{"formula": "tetragonal Rb3NbO4 (rubidium niobium oxide)", "sg": "I-42m", "xc": "GW (G₀W₀@PBEsol)", "calculated lowest direct bandgap [eV]": 5.100}
{"formula": "tetragonal Sr4Au3Sb (strontium gold antimonide)", "sg": "I4/mmm", "xc": "r²SCAN", "average volume per atom [Å3/atom]": 29}
{"formula": "monoclinic Al6N3As2Sb", "sg": "Cm", "xc": "r²SCAN", "average distance from the Al site to the atoms in its nearest-neighbour shell [Å]": 1.987}
{"formula": "monoclinic InScCS", "sg": "P2/m", "case": "+1.5% [001] uniaxial strain", "xc": "r²SCAN", "average volume per atom [Å3/atom]": 16}
{"formula": "orthorhombic Ti3Ga4 intermetallic", "sg": "Immm", "xc": "SevenNet-l3i5 (machine-learned potential)", "Voigt–Reuss–Hill shear modulus [GPa]": 30.97, "E_VRH [GPa]": 85.85, "ν (Hill average)": 0.386, "longitudinal wave speed c_L in a polycrystal [km s⁻¹]": 5.218, "polycrystalline transverse sound velocity [km s⁻¹]": 2.248, "Debye temperature from elastic constants [K]": 297.9}
{"formula": "rhombohedral Cr4Co8Sn3Si (chromium cobalt tin silicide)", "sg": "R-3m", "xc": "r²SCAN", "remark": "doubtful: the average over energy may be far from the value at the Fermi level itself, and can even change the other way", "near-E_F spin polarization [%]": 70.00}
{"formula": "tetragonal Mn2PdAuSb2 (manganese palladium gold antimonide)", "sg": "P-4m2", "xc": "HSE", "calculated bandgap energy [eV]": 0.0}
{"formula": "KNbO3", "sg": "Amm2", "xc": "r²SCAN", "remark": "doubtful: a reported test of magnetic order or of stability may not show what is said of it", "average electron effective mass [m_0]": 0.53}
{"formula": "monoclinic C11H7N", "sg": "P21", "case": "(001)-plane biaxial strain: +1.5%", "xc": "HSE06+D3(BJ)", "calculated lowest direct bandgap [eV]": 3.495, "hole effective mass m_h* harmonically averaged over directions [m_0]": 2.627}
{"formula": "hexagonal NbPtIn intermetallic", "sg": "P-62m", "xc": "r²SCAN", "formation enthalpy [eV atom⁻¹]": -0.4}
{"formula": "orthorhombic Mg2YIn3 intermetallic", "sg": "Cmmm", "xc": "SG4", "formation enthalpy [eV atom⁻¹]": -0.3}
{"formula": "TaMoN2", "sg": "Pmma", "xc": "PET-OMAD-S (machine-learned potential)", "bulk modulus K [GPa]": 327}
{"formula": "CaIrO3-type MgGeO3", "case": "P = 8 GPa", "xc": "r²SCAN", "hole effective mass m_h* harmonically averaged over directions [m_0]": 1.671}
{"formula": "monoclinic Ga3Al5Sb4As4", "sg": "Cm", "xc": "r2SCAN+D4", "hole effective mass m_h* harmonically averaged over directions [m_0]": 0.224}
{"formula": "B19 PtTi", "xc": "r2SCAN+rVV10", "DOS within ~0.2 eV of E_F [states/eV per atom]": 0.869, "mean Fermi speed [10⁵ m/s]": 3.607}
{"formula": "tetragonal Ce2O2Te", "sg": "I4/mmm", "xc": "PBEsol+U", "largest local magnetic moment (spin contribution) [μ_B]": 0.907}
{"formula": "ScTiPt", "sg": "P-62m", "xc": "PET-OMat-S (machine-learned potential)", "bulk modulus K [GPa]": 119}
{"formula": "L12 Ni3Pt", "sg": "Pm-3m", "case": "under +2.4% shear between [110] and [001]", "xc": "GGA-PBEsol", "reflectance (589 nm) [%]": 70.92, "refractive index at 589 nm": 2.403, "Im(ñ) at 589 nm": 4.633, "refractive index at 193 nm": 1.396, "Im(ñ) at 193 nm": 1.732}
{"formula": "tetragonal CaInAlSe4 (calcium indium aluminum selenide)", "sg": "I-4", "xc": "CAM-B3LYP", "calculated bandgap energy [eV]": 5.9}
{"formula": "orthorhombic Mn2LaSiN", "sg": "Cmcm", "case": "+0.75% [100] uniaxial strain", "xc": "GGA-PBEsol", "magnetic moment [μB per atom]": 0.0}
{"formula": "tetragonal TaCo4Al5 intermetallic", "sg": "P4/mmm", "xc": "MACE-MPA-0 (machine-learned potential)", "Voigt–Reuss–Hill shear modulus [GPa]": 103.0, "E_VRH [GPa]": 261.3, "C11 [GPa]": 301.6, "C12 [GPa]": 132.9, "C13 [GPa]": 139.5, "C33 [GPa]": 269.6}
{"formula": "SnCdSeTe", "case": "2D sheet, +2% in-plane biaxial strain", "xc": "MS2", "remark": "doubtful", "conduction band minimum below the vacuum level [eV]": 4.6}
{"formula": "Mo3S4Te2", "sg": "P3m1", "xc": "r2SCAN+D3(BJ)", "formation enthalpy [eV atom⁻¹]": -0.7}
{"formula": "HfGa2F8", "sg": "C2/m", "xc": "r²SCAN", "calculated bandgap energy [eV]": 4.8}
{"formula": "cubic Ni2SiO4", "sg": "Fd-3m", "case": "(001)-plane biaxial strain: +2%", "xc": "r²SCAN", "average volume per atom [Å3/atom]": 10, "measured": "unstrained Ni2SiO4 (Fd-3m): volume 9.30 Å³/atom (296 K, diffraction)"}
{"formula": "cubic MgZrRuRh intermetallic", "sg": "F-43m", "xc": "GGA-PBEsol", "DOS within ~0.4 eV of E_F [states/eV per atom]": 0.550}
{"formula": "hexagonal Nb4GaC3 (niobium gallium carbide)", "sg": "P63/mmc", "case": "(0001)-plane biaxial strain: +0.8%", "xc": "r²SCAN", "average volume per atom [Å3/atom]": 13}
{"formula": "L12 TiPd3", "sg": "Pm-3m", "case": "-3% biaxial strain in the (111) plane, other dimensions held", "xc": "MACE-MPA-0 (machine-learned potential)", "strain energy [meV/atom]": 44.94, "⟨σ_∥⟩ (tension positive) [GPa]": -17.37}
{"formula": "tetragonal CrPt3 intermetallic", "sg": "I4/mmm", "case": "lattice fixed to that of CrAu3", "xc": "PBEsol+DMFT", "largest screened d-shell local moment in the paramagnetic phase [μ_B]": 4.016, "highest instantaneous on-site magnetic moment of the d electrons [μ_B]": 4.161}
{"formula": "tetragonal CaCu2GeSe4", "sg": "I-42m", "xc": "r2SCAN+D3(BJ)", "calculated lowest direct bandgap [eV]": 1.032}
{"formula": "monoclinic Zn2UP2O10", "sg": "C2/m", "xc": "GGA-PBEsol", "remark": "doubtful", "β (conventional cell) [°]": 110.4}
{"formula": "hexagonal PbKGeO3F", "sg": "P-6m2", "xc": "GW (G₀W₀@r2SCAN)", "calculated lowest direct bandgap [eV]": 5.198}